Calculated properties

GFN1-xTB (tight binding) gives HfSi4C5 (P3m1, #156) a volume of 12.3 Å³/atom.
rev-vdW-DF2 gives ordered SnS0.5Se0.5 (P21/c, #14) a volume of 26.1 Å³/atom.
LDA gives YPb2Ge2 (P-3m1, #164) a volume of 26.1 Å³/atom.
CHGNet 0.3.0+D3(BJ) (machine-learned potential) gives ordered In0.25Ga0.75As0.5Sb0.5 (Pm, #6) (-2% isotropic strain within the (001) plane) a volume of 26.5 Å³/atom.
PET-OMat-S (machine-learned potential) gives Fe3Ni4Hg (Pmmm) a volume of 12.4 Å³/atom.
optB86b-vdW gives MgY2NiCd (Cmmm) a volume of 22.9 Å³/atom.
PBEsol gives Hf3ZrO8 (I-42m) (+1% uniaxial strain along [001]) a volume of 11.0 Å³/atom.
Experiment gives WO3 (P4/ncc) a volume of 13.74 Å³/atom (diffraction). PBE gives tetragonal tungsten trioxide (P4/ncc, #130) a volume of 14.2 Å³/atom.